First-principles data

B20 RuSi, Fe interstitial defect (Fe_i) | r2SCAN, against HSE06's band edges | donor energy level below the bottom of the conduction band 0.42 eV | acceptor ionization energy ΔEA from the valence band edge 0.53 eV | energy separation between the deepest defect level and the nearest band edge 0.33 eV
AlS in R3m, interstitial Cu | r2SCAN+rVV10, against HSE06's band edges | donor energy level below the bottom of the conduction band 0.43 eV | energy separation between the deepest defect level and the nearest band edge 0.43 eV
Ta4GaC3 in P63/mmc, interstitial Al | DFT-r2SCAN | Al-induced change in net cell magnetic moment (one atom added) 0.00 μ_B
Co-åkermanite (Ca2CoSi2O7) | DFT-HSE06 | average volume per atom 12.9 Å³/atom [lab value: volume = 12.80 Å³/atom (diffraction)]